vanadium molybdenum silicide (V₂MoSi₆) (C222, No. 21)
functional: DFT-r2SCAN
computed band gap: 0.00 eV

strontium yttrium niobium oxide (Sr₂YNbO₆) (P2₁/c, No. 14)
functional: an optimally tuned hybrid with spin-orbit coupling
computed band gap: 5.56 eV
experimental value: band gap = 3.9 eV (powder, diffuse reflectance)

KCoIO6 (C2221)
functional: r2SCAN+U
computed band gap: 1.82 eV

NaCrF₃ perovskite
functional: r2SCAN+rVV10
computed band gap: 1.61 eV

NaSr2TcO6 (P21/c)
functional: DFT-r2SCAN
computed band gap: 1.70 eV

Co₃Mn₂O₆(OH)₄ (Cm, No. 8)
functional: r2SCAN+rVV10
computed band gap: 0.58 eV

Cs₂SnI₃Br₃ (Fmm2, No. 42)
functional: DFT-HSE06
computed band gap: 1.17 eV
experimental value: Cs2SnI3Br3 (cubic, Fm-3m): band gap = 1.43 eV

K3HgI5 (Cmc21)
functional: r2SCAN+rVV10
computed band gap: 2.55 eV

lead zinc indium fluoride (PbZnInF₇) (P1, No. 1)
functional: DFT-HSE06
computed band gap: 5.75 eV

BaSrScNbO₆ (P4₂/m, No. 84)
functional: DFT-HSE06
computed band gap: 4.37 eV

Hg2PtI6 (P-1)
functional: DFT-HSE06
computed band gap: 1.87 eV

K4LiMg3H12 (Im-3m)
functional: DFT-r2SCAN
computed band gap: 0.00 eV

BaMgAsF (P4/nmm, No. 129)
functional: DFT-r2SCAN
computed band gap: 1.96 eV

TiBAsO₆ (P1, No. 1)
functional: DFT-HSE06
computed band gap: 5.53 eV

thallium ytterbium iodide (TlYbI₃) (R3̄, No. 148)
functional: DFT-HSE06
computed band gap: 2.99 eV

lithium lutetium chromium oxide (LiLuCr₂O₈) (I4̄, No. 82)
functional: DFT-r2SCAN
computed band gap: 2.08 eV